Ti2Nb2Mo2CoCu (P-4m2) by AM05 (remark: doubtful: it includes the strain energy of another functional's geometry) → mixing enthalpy with respect to F4̄3m TiNbMoCo and F4̄3m TiNbMoCu 13.69 meV atom⁻¹
VTiO₄(100) slab (No. 109), 9.7-Å-thick slab by r2SCAN meta-GGA → surface energy γ 0.59 J/m2
ZnLaAsN(112̄0) slab (No. 186), 4.0-Å-thick slab by r2SCAN meta-GGA → surface energy γ 0.76 J/m2
PdSrSi₃ (No. 107), arsenic dopant on a silicon site (5-fold site), site fraction 1/27 by r2SCAN meta-GGA → density of states within about 0.4 eV of the Fermi energy 0.311 states/eV per atom
RuRb₂Cl₅Br(100) slab (No. 107), 14.1-Å-thick slab by HSEsol → electron affinity χ 5.65 eV
Ca2RhIn3 (P63/mmc), neutral In interstitial, 36-atom cell, from the pure elements by r2SCAN meta-GGA (remark: doubtful: a label or description may not fit the structure that was computed) → energy of formation 1.67 eV
delta′-dititanium nitride (No. 141) by HSE03 → density of states within about 0.4 eV of the Fermi energy 0.339 states/eV per atom
CoRhTa₂ (No. 47) by r2SCAN meta-GGA → bulk modulus 247 GPa
V3Ir (Fm-3m), neutral Ir vacancy, 32-atom cell by HSE06 hybrid DFT → density of states within about 0.4 eV of the Fermi energy 0.501 states/eV per atom
AlCo₃Mn₂(010) slab (No. 65), 11.9-Å-thick slab by r2SCAN meta-GGA → density of states within about 0.2 eV of the Fermi energy 0.683 states/eV per atom, spin polarization around the Fermi energy 25.36 %, maximum local spin moment 3.555 μB
MgSb₂F₈, neutral antimony vacancy in a sheet, 33 atoms/cell by DFT (PBEsol) → ionization potential (IP) 7.28 eV
SrYPt2P2 (P-3m1), (11-20) surface, 6.1 Å film by DFT (PBEsol) → density of states within about 0.2 eV of the Fermi energy 0.771 states/eV per atom
SnAg₈(001) slab (No. 139), 6.1-Å-thick slab by HISS (remark: doubtful) → density of states within about 0.2 eV of the Fermi energy 0.227 states/eV per atom
PtHf₂Si₂(100) slab (No. 127), 12.6-Å-thick slab by r2SCAN meta-GGA → surface energy γ 2.01 J/m2
dilithium oxide(001) slab (No. 136), 4.6-Å-thick slab by evGW0@PBEsol (remark: doubtful) → theoretical bandgap energy 5.72 eV; vs measured: bulk Li2O (Fm-3m): optical gap 6.6 eV (optical absorption)
molybdic anhydride (No. 1), neutral molybdenum vacancy (site 2 of 4), 32-site supercell, μ_Mo at the Mo-rich limit by r2SCAN meta-GGA (remark: doubtful: it includes the strain energy of another functional's geometry) → energy of formation 11.80 eV